| Crystal | Symmetry | System | Theory | Remark | Result | expt. |
|---|---|---|---|---|---|---|
| Tl3GeF7 | P4/mbm | - | PET-MAD-S 1.6 (machine-learned potential) | - | volume 17 Å³/atom | - |
| InGa2Al3N6 | Cm | +2.4% biaxial strain in the (010) plane, other dimensions held | PBE | - | mean distance to the nearest neighbour 1.960 Å; shortest distance from Ga to its first shell of neighbours 1.969 Å; longest distance from Ga to its first shell of neighbours 2.095 Å | - |
| orthorhombic LuFePt | Imma, No. 74 | - | PET-OMat-S (machine-learned potential) | - | shear modulus (Hill average) 62.58 GPa; Young's modulus (Hill average) 159.5 GPa | - |
| rhombohedral Pb$_3$ZnS$_4$ | R$\bar{3}$m, No. 166 | at 4 GPa | PBE+D3(BJ) | - | calculated band gap 0.0 eV | - |
| HfTiCu2Ge2 | I4mm | +3.6% biaxial strain in the (110) plane | RPBE | - | calculated band gap 0.0 eV | - |
| orthorhombic GeSnO$_3$ | Amm2, No. 38 | - | PBEsol | - | volume 13 Å³/atom | - |
| rhombohedral SnMgSTe | R3m, No. 160 | -1% biaxial strain in the (0001) plane | r²SCAN+rVV10 | - | strain normal to the (0001) plane 1.228 % | - |
| high-temperature hexagonal cesium copper trichloride | P6$_3$/mmc, No. 194 | at 0.5 GPa | PBE | - | volume 27 Å³/atom | CsCuCl3 (P6122) at ambient pressure: volume 26.94 Å³/atom (diffraction) |
| tetragonal HfTa$_2$Nb$_2$N$_5$ | I4mm, No. 107 | +0.75% biaxial strain in the (001) plane | PBEsol | - | volume 11 Å³/atom | - |
| monoclinic TaNO | C2/m, No. 12 | +0.75% uniaxial strain along [010] | PET-OMAD-S+D3(BJ) (machine-learned potential) | - | volume 13 Å³/atom | unstrained TaNO (C2/m): volume 13.51 Å³/atom (diffraction) |
| rhombohedral aluminum carbide | - | +3.6% biaxial strain in the (11-20) plane | PBEsol | without LO-TO splitting | highest zone-center phonon frequency 771 cm-1 | Al4C3 (R-3m): highest zone-centre phonon 864 cm⁻¹ (the highest of six Raman-active modes, at room temperature, by Raman spectroscopy, on a powder) |
| marcasite iron ditelluride | - | - | LDA | - | volume 20 Å³/atom | volume 21.44 Å³/atom (diffraction) |
| hexagonal La$_7$Ir$_3$ | P6$_3$mc, No. 186 | - | MACE-MPA-0 (machine-learned potential) | - | volume 30 Å³/atom | - |
| Y2Re4SiGeC2 | Amm2 | -3.6% biaxial strain in the (001) plane | PBEsol | - | volume 15 Å³/atom | - |
| KO3Br | R3m | - | PBEsol | - | static dielectric constant 7 | static permittivity 7.3 (298 K, at 2 MHz) |
| cubic ordered Rb$_{0.5}$Li$_{0.5}$TaO$_3$ | Fm$\bar{3}$m, No. 225 | - | PBEsol | - | formation energy -2.7 eV/atom | - |
| tetragonal strontium oxide | P4/nmm, No. 129 | - | PBE+D3(BJ) | - | volume 17 Å³/atom | SrO (Fm-3m): volume 17.18 Å³/atom (diffraction) |
| rutile titanium dioxide | P4$_2$/mnm, No. 136 | -1.5% biaxial strain in the (100) plane | LDA | - | volume 10 Å³/atom | unstrained TiO2 (P42/mnm): volume 10.41 Å³/atom (diffraction) |
| rhombohedral VNbCSi | R3m, No. 160 | - | LDA | - | density of states within about 0.2 eV of the Fermi level 0.893 states/eV per atom; mean Fermi velocity 3.444 10⁵ m/s | - |
| hexagonal ordered YIn$_{0.5}$Ga$_{0.5}$O$_3$ | P$\bar{6}$m2, No. 187 | at 3 GPa | PBE | - | lattice constant a 3.607 Å; lattice constant c 11.89 Å; density 5.683 g/cm³; mean distance to the nearest neighbour 2.070 Å; shortest distance from O to its first shell of neighbours 1.870 Å; longest distance from O to its first shell of neighbours 2.307 Å | - |
| Mn2SSe | C222 | +1.12% shear strain between [001] and [100] | PBE | - | mean distance to the nearest neighbour 2.412 Å; shortest distance from Mn to its first shell of neighbours 2.380 Å; longest distance from Mn to its first shell of neighbours 2.509 Å | - |
| ordered In$_{0.5}$Ga$_{0.5}$Te | - | two-dimensional structure | PBEsol | doubtful | electron affinity 3.9 eV | - |
| Ti$_2$CSn MAX phase | - | +0.75% shear strain between [11-20] and [1-100] | r2SCAN | - | mean distance to the nearest neighbour 2.341 Å; shortest distance from Ti to its first shell of neighbours 2.138 Å; longest distance from Ti to its first shell of neighbours 2.147 Å | - |
| orthorhombic ordered NiP$_{0.5}$As$_{0.5}$ | Amm2, No. 38 | - | PET-OMat-S (machine-learned potential) | - | formation energy -0.3 eV/atom | - |